[DFT (PBEsol)] orthorhombic La2Ti2O7 (Cmc21, orthorhombic): effective mass of electrons = 1.40 m_e
[DFT (PBEsol)] wurtzite ZnTe (P63mc), at 6 GPa: static dielectric constant = 10.1 [measured: ZnTe (zincblende) at ambient pressure: static permittivity = 10.1 (clamped)]
[DFT-LDA] tetragonal zircon BiVO4, +2.4% strain applied along the [110] axis: effective mass of electrons = 1.11 m_e
[DFT (PBEsol)] Be2MgZn2O5 (Cm), -3% biaxial strain in the (001) plane: V/N = 9.4 A^3/atom
[EAM (force field)] CoCu2Al (R-3m): V/N = 12.8 A^3/atom
[DFT (PBEsol)] monoclinic NbW6MoPt4 (Pm, monoclinic), +2% biaxial strain in (010), no Poisson relaxation: DOS within ~0.4 eV of EF = 0.734 states/eV per atom, ΔE vs. the undeformed cell = 24.34 meV per atom, mean in-plane normal stress in the tension-positive convention = 12.02 GPa
[DFT (PBEsol)] MnFeNi2 (P4/mmm): DOS within ~0.2 eV of EF = 0.803 states/eV per atom, average vF = 3.510 10⁵ m/s, spin polarization near the Fermi level = -37.35 %, maximum atom-resolved spin moment = 3.293 μ_B
[DFT (PBE)] orthorhombic VCoB3 (Cmcm, orthorhombic): maximum atom-resolved spin moment = 0.000 μ_B
[PET-OMAD-S (machine-learned potential)] CrMoO6 (Imma), at 4.5 GPa: V/N = 12.8 A^3/atom
[DFT-LDA] CuInCr4S8 (F-43m): net spin moment = 0.84 μB per atom
[DFT (PBEsol)] Cs2TlNiF6 (Fm-3m), at 5 GPa: net spin moment = 0.10 μB per atom
[BLYP] monoclinic VCuCl2F (C2/m, monoclinic), under 6 GPa: net spin moment = 0.00 μB per atom
[DFT (PBE)] diamond cubic Sn, -1.6% strain applied along the [001] axis: DOS within ~0.2 eV of EF = 0.086 states/eV per atom, ΔE vs. the undeformed cell = 0.982 meV per atom, applied uniaxial stress (σ > 0 for tension) = -0.562 GPa
[r2SCAN meta-GGA] cubic Pb (Im-3m, cubic): DOS within ~0.2 eV of EF = 0.564 states/eV per atom, average vF = 13.82 10⁵ m/s, Drude ħω_p (rms average over x, y and z) = 9.782 eV, directionally averaged resistivity–mean free path product = 7.539 10⁻¹⁶ Ω m² [measured: Pb (Fm-3m): plasma energy = 7.36 eV (Drude fit by eye to infrared optical constants)]
[r2SCAN meta-GGA] rhombohedral TaWCSi (R3m, rhombohedral), -2% isotropic strain within the (0001) plane: DOS within ~0.2 eV of EF = 0.710 states/eV per atom, average vF = 4.366 10⁵ m/s
[revPBE+D3(BJ)] rhombohedral Ga6AlP7 (R3m, rhombohedral): ΔHf = -0.43 eV/atom
[SevenNet-0 (machine-learned potential)] cubic NiMo2 (Fm-3m, cubic) (remark: without LO-TO splitting): maximum zone-center phonon frequency (no LO-TO splitting) = 203 cm⁻¹
[DFT (PBE)] α-CdSO4 (Pmn21), +3% biaxial strain in the (001) plane, other dimensions held (remark: without LO-TO splitting): maximum zone-center phonon frequency (no LO-TO splitting) = 1081 cm⁻¹
[r2SCAN meta-GGA] Ta3NbC4 (C2/m): minimum distance from Nb to its nearest neighbors = 2.250 Å, distance from Nb to its farthest first-shell neighbor = 2.251 Å
[DFT-LDA] cubic CsAu (Pm-3m, cubic): linear birefringence (e-ray index minus o-ray index) = 0.000
[DFT (PBEsol)] matlockite-type SrFBr: effective mass of electrons = 0.32 m_e
[DFT (PBE)] 4H-SiC, -0.8% isotropic strain within the (0001) plane: V/N = 10.3 A^3/atom [measured: unstrained SiC (R3m): volume = 10.33 Å³/atom (diffraction)]
[PET-OMat-S (machine-learned potential)] GeSi7 (Pm), +4.5% shear strain between [010] and [100] (remark: without LO-TO splitting): maximum zone-center phonon frequency (no LO-TO splitting) = 495 cm⁻¹
[PBE+D3] monoclinic ordered CdS0.4Se0.6 (C2/m, monoclinic), sheared by +2.25% between the [100] and [010] axes: DOS within ~0.2 eV of EF = 0.102 states/eV per atom